Calculated properties

When Mn2PtNi6 (C2/m, monoclinic) is calculated with r2SCAN, the net magnetic moment is 1.34 μB per atom. When UAgSi (P63/mmc, hexagonal) is calculated with HSE06, the net magnetic moment is 0.94 μB per atom. We ran PBEsol+SOC on L21 TaCo2Al ((001) biaxial strain, ε∥ = +1%, ε⊥ = 0) (remark: doubtful: the smearing may have much effect on the result) and found that its net magnetic moment is 0.49 μB per atom. As measured, unstrained TaCo2Al (Fm-3m) has a saturation moment per atom of 0.375 μB. We ran LDA on YFe2Al2 (I4/mmm, tetragonal) (magnetic ordering: ferromagnetic) and found that its net magnetic moment is 0.35 μB per atom. We ran r2SCAN on C14H24N2NiO15P4 (C2/c, monoclinic) (+1% (001) biaxial strain) and found that its net magnetic moment is 0.03 μB per atom. When TiBrI2 (Ama2, orthorhombic) (+3% strain applied along the [010] axis) is calculated with r2SCAN, the net magnetic moment is 0.12 μB per atom. When C16H28CuN2O2 (C2/c, monoclinic) is calculated with MS-PBEl, the net magnetic moment is 0.02 μB per atom. When Mo2HfVN4 (R3m) is calculated with PBEsol, the net magnetic moment is 0.06 μB per atom.